First-principles data

Within Stillinger-Weber (force field), monoclinic Zn₄SSeTe₂ [Cm, monoclinic] (+1.5% uniaxial strain along [010]) is found to have an E_strained − E_unstrained of 1.764 meV/atom and a uniaxial stress σ (positive in tension) of 1.474 GPa.
trigonal SiGe₄C [P3m1, trigonal] (+1.5% uniaxial strain along [1-100]) was studied in DFT-PBEsol (remark: without LO-TO splitting), where its top zone-centre optical mode equals 632 cm-1.
Within DFT-PBEsol, triclinic BaCu₂SiS₃Se [P1, triclinic] is found to have a hole effective mass (harmonic mean over directions) of 1.286 m_e, a Voigt–Reuss–Hill shear modulus of 20.70 GPa, a modulus of elasticity (Hill average) of 53.09 GPa, a Hill-averaged Poisson ratio of 0.283 and a longitudinal sound speed in the polycrystalline material of 3.941 km/s.
Within DFT-PBEsol, orthorhombic MgSiN2 [Pna21] (+1.2% uniaxial strain along [100]) is found to have a lowest optical phonon frequency at Γ (imaginary shown as negative) of 211.5 cm-1, an average high-frequency dielectric constant of 4.422 and a directionally averaged long-wavelength refractive index of 2.103.
triclinic In₄AlGaP₂Sb₄ [P1, triclinic] was studied in DFT-PBEsol, where its cell volume per atom equals 29 Å³/atom.
Within mBEEF, trigonal CaNa₂S₂ [P3̄m1, trigonal] is found to have a hole effective mass (harmonic mean over directions) of 1.616 m_e.
2H-WSe₂ [P6₃/mmc, hexagonal] (+1.5% biaxial strain in the (0001) plane) was studied in HSE06+D3(BJ), where its theoretical band gap E_g equals 1.4 eV. Experiment gives unstrained WSe2 (2H, P63/mmc) a band gap of 1.3 eV (time-resolved ARPES).
Within DFT-r2SCAN, rhombohedral Sr₂AuCu [R3m, rhombohedral] is found to have a phonon-induced electrical resistivity parallel to the basal plane at room temperature of 12.30 μΩ cm, a phonon-limited resistivity along the c axis at room temperature of 14.33 μΩ cm, a λ_e-ph of 0.176 and an electron MFP at room temperature of 17.09 nm.
Within HSE12s, ScInAl2N4 [Cm] is found to have a θ_D from elastic constants of 800.7 K.
Within HSEsol, CdIn2SiN4 [I-42m] is found to have a theoretical minimum direct band gap of 2.083 eV.
rhombohedral ZnHfF₆ [R3̄, rhombohedral] was studied in DFT-r2SCAN (remark: doubtful: two programs disagree under PBEsol), where its lowest optical phonon frequency at Γ (imaginary shown as negative) equals 89.87 cm-1.
BaLaZnNbO6 [P1] was studied in DFT-PBEsol, where its formation energy equals -2.8 eV/atom.
tetragonal Ba₂Y₂LiAg₃ [I4mm, tetragonal] (-0.5% uniaxial strain along [001]) was studied in DFT-r2SCAN, where its cell volume per atom equals 29 Å³/atom.
cubic IrRh₃ [Pm3̄m, cubic] was studied in DFT-r2SCAN, where its formation energy equals 0.0 eV/atom.
trigonal Al₆P₄AsSb [P3m1, trigonal] was studied in DFT-HSE06, where its cell volume per atom equals 22 Å³/atom.
MgTiCu4 [F-43m] (on the lattice of MgHfCu4) was studied in DFT-HSE06, where its lowest optical phonon frequency at Γ (imaginary shown as negative) equals 82.14 cm-1.